1. Se (space group P3121): PET-MAD-S 1.6+D3(BJ) (machine-learned potential) (remark: doubtful: it relaxed to a cell whose proportions differ from the given one's by over 8%) atomic volume 27.6 Å³/atom [expt.: volume = 26.10 Å³/atom (diffraction)]